First-principles data

Calculations on cubic W (space group Im$\bar{3}$m, cubic) with RPBE yield a cell volume per atom of 16 Å³/atom. Measurements on W (Im-3m) find a volume of 15.85 Å³/atom (298 K, diffraction).